First-principles data

1. Cr4FeIr4 (Imm2, orthorhombic): DFT-HSE06 formation energy 0.69 eV/atom
2. IrGe4 (P3121, trigonal), -3% biaxial strain in the (0001) plane: HISS volume 16.4 Å³/atom
3. AlB3As4 (R3m, rhombohedral), +3% uniaxial strain along [1-100], other dimensions held: DFT-PBEsol density of states within about 0.2 eV of the Fermi level 0.058 states/eV per atom, energy relative to the unstrained cell 8.733 meV/atom, uniaxial stress, positive in tension 6.014 GPa
4. SrCaTi2N4 (P4mm, tetragonal): DFT-PBEsol (remark: doubtful) mean electronic relative permittivity 9.770, long-wavelength refractive index (mean over directions) 3.126
5. Hf3Zr2TaN6 (P3m1, trigonal): DFT-PBEsol (remark: without LO-TO splitting) highest zone-center phonon frequency 668 cm-1
6. ZrAgF6 (Fm-3m, cubic): SevenNet-l3i5 (machine-learned potential) volume 19.4 Å³/atom
7. CdHg5SSe5 (P3m1, trigonal): PET-MAD-S 1.6 (machine-learned potential) formation energy -0.34 eV/atom
8. Cu2ZnSnS2Se2 (Fmm2, orthorhombic): PET-MAD-S 1.6 (machine-learned potential) shear modulus (Hill average) 27.36 GPa, Young's modulus (Hill average) 72.13 GPa, Poisson's ratio (Hill average) 0.318, longitudinal speed of sound in a polycrystal 4.458 km/s, transverse speed of sound in a polycrystal 2.303 km/s, elastic Debye temperature 276.3 K
9. SrAgTeBr (P4/nmm, tetragonal): PET-OMat-S (machine-learned potential) (remark: without LO-TO splitting) highest zone-center phonon frequency 153 cm-1
10. PbTaNO2 (Imma, orthorhombic): mBJ hole mass (harmonic mean over directions) 0.471 m_e
11. VS2H (R3m), on the lattice of TaS2H: HSE12s+SOC theoretical band gap 1.10 eV
12. Ag2Zn3Ga3 (R32, rhombohedral): DFT-HSE06 bulk modulus 78 GPa
13. Mn3N2 (I4/mmm), +1% biaxial strain in the (001) plane: DFT-PBEsol (remark: not the ground state) density of states within about 0.2 eV of the Fermi level 0.703 states/eV per atom, spin polarisation near the Fermi level -34.83 %, largest spin moment on one atom 2.708 μB, magnetocrystalline anisotropy (positive for an easy axis) -0.189 meV/atom, magnetocrystalline anisotropy per volume (positive for an easy axis) -3.229 MJ/m³, orbital moment of the most magnetic element -0.001 μB; vs expt.: unstrained Mn3N2 (I4/mmm): ordered moment = 3.4 μB (for Mn, 11 K, neutron powder diffraction)
14. AgSn2Sb (R-3m), -0.5% biaxial strain in the (0001) plane: DFT-r2SCAN density of states within about 0.2 eV of the Fermi level 0.389 states/eV per atom, mean Fermi velocity 10.18 10⁵ m/s, energy relative to the unstrained cell 0.214 meV/atom, mean in-plane stress, positive in tension -0.231 GPa
15. In3Ga3PAs5 (R3, rhombohedral), +1% uniaxial strain along [0001]: DFT-PBEsol theoretical band gap 0.00 eV
16. LiTlO (C2/m, monoclinic): rVV10 energy relative to the Pmmn structure 66.51 meV/atom, hole mass (harmonic mean over directions) 0.807 m_e